Simulation summary

1. BaSSe (Cc), (0 1 0) facet, 4.8 Å thick: PBE+D3(BJ) (remark: doubtful: it includes the strain energy of another functional's geometry) E_surf 0.60 J m⁻²
2. WC-type NW, (112̄0) facet, 5.7 Å thick: WC (remark: doubtful) electronic density of states near the Fermi level (within about 0.2 eV) 0.352 states/eV per atom
3. As₂CaCo₂ (I4/mmm), (1 0 1) facet, 7.5 Å thick: LDA electronic density of states near the Fermi level (within about 0.2 eV) 0.643 states/eV per atom, largest atomic spin magnetic moment 0.000 μ_B
4. GaIn₂P₃ (Imm2): r²SCAN+rVV10 calculated largest eigenvalue gap in the neighborhood of the Fermi level 1.252 eV, calculated HOMO-LUMO gap 1.252 eV
5. FH₄P (P6₃mc), V(F) (q = 0) center, simulation box of 36 atoms: PBEsol total spin magnetic moment of the cell 1 μ_B, largest atomic spin magnetic moment 0.350 μ_B
6. Mo3IrCuAl3 (P3m1), neutral Cu-on-Al antisite (next to 3 Al, 3 Cu, 1 Ir and 4 Mo), 32-atom cell, from the pure elements: PBEsol energy of formation 0.83 eV
7. ThCr2Si2-type BaPd2As2 (I4/mmm): PBE electronic density of states near the Fermi level (within about 0.2 eV) 0.461 states/eV per atom
8. Mg4Zn2CdO7 (C2/m): HSE03 (remark: doubtful: it includes the strain energy of another functional's geometry) energy of mixing ΔE_mix (reference states: Mg₄Zn₃O₇ and Mg₄Cd₃O₇, both in space group C2/m) 19.40 meV per atom
9. GeSi (P3m1), B(Si) center, 1/18 substitution: r2SCAN (remark: doubtful) substitutional energy 0.75 eV
10. L11 CuNi, (112̄0) facet, 7.4 Å thick: BLYP (remark: doubtful: it includes the strain energy of another functional's geometry) E_surf 1.67 J m⁻²
11. CN₂Nb₄ (I4̄m2): PBEsol electronic density of states near the Fermi level (within about 0.2 eV) 0.466 states/eV per atom, G_VRH 158.2 GPa, isotropic Young's modulus in the Voigt–Reuss–Hill (VRH) scheme 401.6 GPa, second-order elastic constant C11 647.0 GPa, second-order elastic constant C12 105.2 GPa, second-order elastic constant C13 135.0 GPa
12. AsMg₆P₃ (R3̄m): PBE (remark: doubtful: it includes the strain energy of another functional's geometry) energy of mixing ΔE_mix (reference states: Mg₃P₂ and Mg₃As₂, both in space group Pn3̄m) 1.019 meV per atom
13. pyrite-type CuSe₂, (0 0 1) facet, 9.1 Å thick: PBE workfunction 5.03 eV
14. α-quartz O₂Si (P3₁21): PET-MAD-S 1.6 (machine-learned potential) volume per atom 12.6 Å³/atom; vs experimental value: volume = 12.57 Å³/atom (diffraction)
15. AlGa₂InO₆ (R3), Ge(In) center, 1/4 substitution: PBE lattice parameter a 5.120 Å, unit-cell edge length c 13.81 Å, ⟨d⟩ from the doped site to its 6 NNs 2.115 Å, atomic volume change ΔΩ/Ω0 -0.579 %
16. KAlF4 (I-4m2), (100) surface, 14.6 Å film: SevenNet-0 (machine-learned potential) E_surf 0.20 J m⁻²
17. WMo (Cmmm), (010) surface, 9.0 Å film: PBE mean NN distance 2.679 Å, separation of the film's two opposite outermost atomic planes 6.579 Å, minimum atomic pair distance r_min 2.675 Å
18. InGaAl4P6 (P3m1): PET-OMat-S+D3(BJ) (machine-learned potential) (remark: doubtful: the cell and its end members may not have kept one structure) energy of mixing ΔE_mix (reference states: GaAl₂P₃ and InAl₂P₃, both in space group P3m1) 3.743 meV per atom
19. lautite (AsCuS), (0 1 0) facet, 7.5 Å thick: r2SCAN E_surf 0.48 J m⁻²
20. AgAlCo (I4mm), (1 1 0) facet, 8.2 Å thick: r2SCAN workfunction 4.68 eV
21. BaO₆S₂Sr (Pm), Bi(S) center (site 2 of 2), Bi doping level: 25%: LDA lattice parameter b 5.501 Å, unit-cell edge length c 6.588 Å, atomic volume change ΔΩ/Ω0 6.278 %
22. InSe (R3m), ultrathin sheet, 2-layer slab: optB88-vdW conduction band minimum below the vacuum level 4.94 eV; vs experimental value: InSe (layered, R3m): electron affinity = 4.45 eV (few layers)
23. NZr (P6₃/mmc), (101̄0) facet, 8.3 Å thick: PBE E_surf 2.03 J m⁻²
24. wurtzite InSb, (112̄0) facet, 4.7 Å thick: HSEsol conduction band minimum below the vacuum level 3.51 eV; vs experimental value: InSb (F-43m): electron affinity = 4.59 eV (300 K)